compound, symmetry, theory, average volume per atom [Å3/atom], measured
Mg2CdWO6, "R3, #146", r2SCAN, 11.3, -
Er2O2Se, "P-3m1, #164", r2SCAN, 16.6, volume = 16.79 Å³/atom (diffraction)
ordered Mg0.2Cd0.8Te, "I-4, #82", r2SCAN+rVV10, 34.3, -
AgTe5, Cmcm, r2SCAN, 30.0, -
Ir3Zn5, Cmmm, r2SCAN, 13.7, -
ScNb2O6, "P42/mnm, #136", r2SCAN, 11.9, -
NaAlTe2, "Ibam, #72", r2SCAN, 29.7, -
CaHf23N12, "Pmm2, #25", PBEsol, 15.2, -
KP, "P212121, #19", r2SCAN, 27.9, volume = 27.59 Å³/atom (diffraction)
FeCo2Si2, Pmma, r2SCAN, 11.6, -
Zr3TaN2, "P21/m, #11", r2SCAN, 15.3, -
CdI2-type GeTe2, -, r2SCAN+rVV10, 28.4, -
CuAsSe, "Pnma, #62", r2SCAN+rVV10, 21.1, CuAsSe (Pbcn): volume = 21.29 Å³/atom (diffraction)
In2SnS, "I-42d, #122", r2SCAN+rVV10, 30.5, -
LiSmO2, "P21/c, #14", r2SCAN, 11.8, -
Ti2SnO6, "P42/mnm, #136", r2SCAN, 11.0, -
BaTa2Nb2O6, P4/mmm, r2SCAN, 13.0, -
Sc4TiN4, "I4/m, #87", r2SCAN, 12.3, -
Ni2ZnGe2, "P-3m1, #164", r2SCAN, 13.7, -
Ag2MgSiS4, "Pc, #7", r2SCAN, 21.7, -
famatinite-type Cu3SbSe4, -, r2SCAN, 22.6, volume = 22.59 Å³/atom (diffraction)
SrGaTaO5, "C2/c, #15", HSE06, 13.7, -
Y4TaN5, "I4, #79", r2SCAN+rVV10, 13.6, -
Co23Rh24PtAs24, Pm, r2SCAN, 13.0, -